Sb6S2Se4Te3 (space group P1, no. 1) was studied in HSE06+D3(BJ), where its calculated largest eigenvalue gap in the neighborhood of the Fermi level equals 0.570 eV and its calculated energy gap between occupied and unoccupied states equals 0.570 eV.
Within HSEsol, an Au substitutional on Cu in 2H-YCuO2 (1/8 substitution) is found to have a calculated largest eigenvalue gap in the neighborhood of the Fermi level of 3.743 eV and a calculated energy gap between occupied and unoccupied states of 3.743 eV. In experiments on undoped YCuO2 (phase not stated), the optical gap is 3.5 eV.
O substituting for F (site 3 of 3) in BaSn2F5I (space group Pmma) (1 in 20) was studied in PBEsol (remark: doubtful: the moment doesn't fit the electron count, so bands are partly filled on this k-mesh), where its calculated largest eigenvalue gap in the neighborhood of the Fermi level equals 2.238 eV and its calculated energy gap between occupied and unoccupied states equals 0.000 eV.
Within r²SCAN, silver thioarsenate (space group Pmn21, no. 31) is found to have a calculated largest eigenvalue gap in the neighborhood of the Fermi level of 0.867 eV and a calculated energy gap between occupied and unoccupied states of 0.837 eV.
TiGe3O8 (space group P2/m) was studied in HISS, where its calculated largest eigenvalue gap in the neighborhood of the Fermi level equals 3.986 eV and its calculated energy gap between occupied and unoccupied states equals 3.986 eV.
Within r2SCAN+D3(BJ)-ATM, Hg3Zn3S4Se2 (space group Pmm2, no. 25) is found to have a calculated largest eigenvalue gap in the neighborhood of the Fermi level of 0.425 eV and a calculated energy gap between occupied and unoccupied states of 0.425 eV.
Within HSE06, a Br substitutional on Te (6-fold site) in BaYCuTe3 (space group Cmcm, no. 63) (1/18 substitution) is found to have a calculated largest eigenvalue gap in the neighborhood of the Fermi level of 1.202 eV and a calculated energy gap between occupied and unoccupied states of 0.000 eV.
A neutral Sn self-interstitial in Ba2TiSnO6 (space group Amm2, no. 38) (supercell of 30 atoms) was studied in HSE06, where its calculated largest eigenvalue gap in the neighborhood of the Fermi level equals 2.316 eV and its calculated energy gap between occupied and unoccupied states equals 2.316 eV.
Within r2SCAN+D3(BJ)-ATM, MgSeO4 (space group Pnma) is found to have a calculated largest eigenvalue gap in the neighborhood of the Fermi level of 4.343 eV and a calculated energy gap between occupied and unoccupied states of 4.343 eV.
Within B1WC, a P substitutional on As in skutterudite iridium triarsenide (1/24 substitution) is found to have a calculated largest eigenvalue gap in the neighborhood of the Fermi level of 0.931 eV and a calculated energy gap between occupied and unoccupied states of 0.931 eV.
Within BEEF-vdW, a Mn substitutional on Al in wurtzite aluminum nitride (space group P63mc, no. 186) (1/36 substitution) is found to have a calculated largest eigenvalue gap in the neighborhood of the Fermi level of 1.403 eV and a calculated energy gap between occupied and unoccupied states of 0.199 eV. In experiments on undoped AlN (wurtzite, P63mc), the band gap is 6.2 eV (298 K).
PdSe2 (space group P21/c) was studied in HSE06, where its calculated largest eigenvalue gap in the neighborhood of the Fermi level equals 1.024 eV and its calculated energy gap between occupied and unoccupied states equals 1.024 eV. When PdSe2 (layered pentagonal, Pbca) is measured, the band gap is 0.49 eV (300 K, photoconductor spectral response).